{"formula": "Ba2PdO3", "sg": "Immm, orthorhombic", "case": "P substitutional on O (next to 1 Pd), 1-in-15 replacement", "xc": "MS2", "remark": "doubtful: it includes the strain energy of another functional's geometry", "substitutional energy [eV]": 5.29}
{"formula": "LT-TiPtGe", "case": "Co substitutional on Pt, 1-in-8 replacement", "xc": "DFT (PBE)", "a [Å]": 5.949, "avg. dopant–NN distance (8 neighbors) [Å]": 2.468, "volume change per atom [%]": -1.920}
{"formula": "Ni6Sn2BiSb", "sg": "Pmm2", "xc": "SevenNet-l3i5 (machine-learned potential)", "formation energy from the elements [eV/atom]": -0.10}
{"formula": "B2 RuTi", "sg": "Pm-3m, cubic", "case": "(110) slab, 8.7-Å-thick slab", "xc": "DFT (PBEsol)", "remark": "doubtful: it includes the strain energy of another functional's geometry", "E_surf [J m-2]": 2.82}
{"formula": "D022 TaAl3", "sg": "I4/mmm", "case": "(100) surface, 5.8 Å film", "xc": "DFT (PBEsol)", "average DOS within approximately ±0.2 eV of the Fermi level [states/eV per atom]": 0.608}
{"formula": "Li6PtPb2", "sg": "P-62m, hexagonal", "case": "Sn substitutional on Pb, 1-in-6 replacement", "xc": "MACE-MPA-0 (machine-learned potential)", "substitutional energy [eV]": -0.29}
{"formula": "trigonal tellurium", "case": "(0001) slab, 7.9-Å-thick slab", "xc": "DFT (PBE)", "work function φ [eV]": 4.91, "expt.": "Te (P3121): work function = 4.73 eV (approximate, photoelectric threshold)"}
{"formula": "MgZn2Se3", "sg": "P3m1", "xc": "r2SCAN meta-GGA", "volume per atom [Å³ per atom]": 23.8}
{"formula": "ordered Al0.25Ga0.75P", "sg": "P-43m, cubic", "xc": "DFT (PBE)", "volume per atom [Å³ per atom]": 20.9}
{"formula": "NiIBr", "case": "sheet", "xc": "DFT (PBEsol)", "remark": "doubtful", "CBM depth below vacuum [eV]": 4.73}
{"formula": "wurtzite aluminum nitride", "case": "(11-20) slab, 9.4-Å-thick slab", "xc": "LAK", "remark": "doubtful: it includes the strain energy of another functional's geometry", "E_surf [J m-2]": 2.44}
{"formula": "high quartz (silica)", "xc": "DFT (PBE)", "computed VBM–CBM gap [eV]": 5.65, "expt.": "SiO2 (phase not stated): band gap = 8.6 eV"}
{"formula": "Si2CGe", "sg": "Pmn21", "case": "(110) surface, 9.2 Å film", "xc": "revPBE+D3(BJ)", "remark": "doubtful: it includes the strain energy of another functional's geometry", "E_surf [J m-2]": 1.83}
{"formula": "ordered Mg0.25Zn0.75O", "sg": "P-43m, cubic", "case": "neutral Mg on the Zn site, 32-atom cell, chemical potentials of the pure elements", "xc": "DFT (PBE)", "remark": "doubtful", "formation enthalpy [eV]": -2.43}
{"formula": "ordered Na0.5Li0.5BO2", "sg": "Pc, monoclinic", "xc": "SevenNet-l3i5 (machine-learned potential)", "θ_D from elastic constants [K]": 484.2}
{"formula": "ordered AlSe0.5S0.5", "sg": "R3m, rhombohedral", "xc": "CHGNet 0.3.0+D3(BJ) (machine-learned potential)", "volume per atom [Å³ per atom]": 21.7}
{"formula": "NiCu", "sg": "C2/m, monoclinic", "xc": "DFT-LDA", "volume per atom [Å³ per atom]": 10.4}
{"formula": "Hf4ZnSn", "sg": "C2/m, monoclinic", "xc": "DFT (PBEsol)", "formation energy from the elements [eV/atom]": -0.26}
{"formula": "half-Heusler LiInSn", "sg": "F-43m, cubic", "case": "(110) slab, 4.7-Å-thick slab", "xc": "DFT (PBE)", "remark": "doubtful: it includes the strain energy of another functional's geometry", "E_surf [J m-2]": 0.46}
{"formula": "α-germanium telluride", "sg": "R3m, rhombohedral", "case": "(11-20) slab, 12.5-Å-thick slab", "xc": "SCAN", "computed E_g (direct) [eV]": 0.603}
{"formula": "wurtzite GaAs", "sg": "P63mc", "case": "(11-20) surface, 8.0 Å film", "xc": "HSE06 hybrid DFT", "computed VBM–CBM gap [eV]": 2.08, "expt.": "bulk GaAs (zincblende, F-43m): band gap = 1.42 eV (297 K, earlier measurement quoted from literature)"}
{"formula": "In6Se3Te2S", "case": "2D slab", "xc": "DFT (PBEsol)", "a [Å]": 7.038, "average nearest-neighbor distance ⟨d_NN⟩ [Å]": 2.636, "thickness d from the bottommost to the topmost atom [Å]": 5.529, "average distance from In to its 4 nearest neighbors [Å]": 2.707}
{"formula": "Mo3SeS5", "sg": "Cm, monoclinic", "xc": "DFT-LDA", "effective mass of electrons [m_e]": 0.86}
{"formula": "Hf2ZrNbTi4Si8", "sg": "Pmm2, orthorhombic", "xc": "PET-OMat-S (machine-learned potential)", "remark": "doubtful: the cell and its end members may not have kept one structure", "ΔH_mix relative to Zr3NbTi4Si8 (Pmm2) and Hf3NbTi4Si8 (Pmm2) [meV per atom]": 0.446}
{"formula": "tantalum carbide", "sg": "P63mc, hexagonal", "case": "neutral C interstitial, 32-atom supercell", "xc": "PW91", "average DOS within approximately ±0.4 eV of the Fermi level [states/eV per atom]": 0.342}
{"formula": "ordered Hf0.25Ti0.75O2", "sg": "P2, monoclinic", "case": "neutral Ti vacancy (site 2 of 3), 24-atom supercell", "xc": "DFT (PBE)", "mean outward displacement of first-shell atoms from the defect site [Å]": 0.178, "maximum displacement of a host atom from its unrelaxed position [Å]": 0.297}
{"formula": "AgBiS2", "sg": "R-3m", "case": "neutral S vacancy, 28-atom cell, from the pure elements", "xc": "PBE+D3(BJ)", "remark": "doubtful: it includes the strain energy of another functional's geometry", "formation enthalpy [eV]": 1.99}
{"formula": "ordered Zr0.5Ti0.5N", "sg": "P4/mmm, tetragonal", "case": "(110) slab, 8.8-Å-thick slab", "xc": "DFT (PBEsol)", "E_surf [J m-2]": 1.50}
{"formula": "BaSi", "sg": "Cmcm", "xc": "PET-OMat-S (machine-learned potential)", "formation energy from the elements [eV/atom]": -0.43, "expt.": "formation enthalpy = -100.2 kJ/mol (powder, Knudsen effusion vapour pressures)"}
{"formula": "Au3In2Bi", "sg": "C2/m, monoclinic", "case": "(010) slab, 10.8-Å-thick slab", "xc": "PBEsol+D3(BJ)", "remark": "doubtful: it includes the strain energy of another functional's geometry", "E_surf [J m-2]": 0.84}
{"formula": "K4SeTe", "sg": "R-3m", "case": "(11-20) surface, 11.1 Å film", "xc": "HSE06@PBE", "computed VBM–CBM gap [eV]": 2.51}
{"formula": "Ti5SiN8", "sg": "I-4, tetragonal", "case": "Al substitutional on Ti (site 1 of 2), 1-in-10 replacement", "xc": "r2SCAN meta-GGA", "a [Å]": 6.991, "lattice constant c [Å]": 6.897, "avg. dopant–NN distance (4 neighbors) [Å]": 1.866, "volume change per atom [%]": -0.895}